spinel cadmium gallate (space group Fd-3m, no. 227), (100)-oriented surface by DFT-r2SCAN -> IP 6.0 eV
CaSc$_{7}$Hf$_{16}$N$_{16}$ (space group Fmmm, no. 69) by DFT-r2SCAN -> G-modulus 106 GPa, Young modulus 263 GPa
Sc$_{3}$Zr$_{2}$N$_{5}$ (space group C2/m, no. 12) by DFT-r2SCAN -> density ρ 5.53 g/cm^3, cohesive energy of the solid 6.86 eV atom⁻¹, electronic DOS g(E$_{F}$) 0.202 per eV per atom
Ba$_{7}$Sr$_{8}$CrO$_{16}$ (space group C2/m, no. 12) by r2SCAN0 -> volume per atom 18 Å^3/atom
La$_{2}$Rh$_{3}$Si$_{5}$ (space group Ibam, no. 72) by r2SCAN+rVV10 -> density ρ 6.95 g/cm^3, energy relative to competing phases -2 meV/atom, cohesive energy of the solid 6.01 eV atom⁻¹, electronic DOS g(E$_{F}$) 0.48 per eV per atom
Ba$_{3}$SrTa$_{2}$O$_{9}$ (space group P6$_{3}$/mmc, no. 194) by a hybrid's calculation of manganese's light (HSE06 ΔSCF on r2SCAN+U's structure, scaled to measurement) -> Mn²⁺ emission energy 2.141 eV
In24As7PO56 (space group C2) by DFT-HSE06 -> computed E$_{g}$ 2.5 eV
ordered Hf$_{0.5}$Ti$_{2.5}$C$_{2}$ (space group C2/m, no. 12) by DFT-r2SCAN -> bulk modulus B$_{0}$ 181 GPa
CaAgIn4 (space group Cmcm), (112) surface by DFT-r2SCAN -> γ$_{surf}$ 0.6 J m⁻²
Y3ZrO6 (space group R-3) by r2SCAN+rVV10 -> density ρ 5.24 g/cm^3, energy relative to competing phases 90 meV/atom, cohesive energy of the solid 7.32 eV atom⁻¹
BaCoO$_{2}$ (space group Cmcm, no. 63) by DFT-r2SCAN -> formation enthalpy -2.0 eV atom⁻¹
Sc5Si4 (space group Pnma), (101) surface by DFT-r2SCAN -> work function 3.7 eV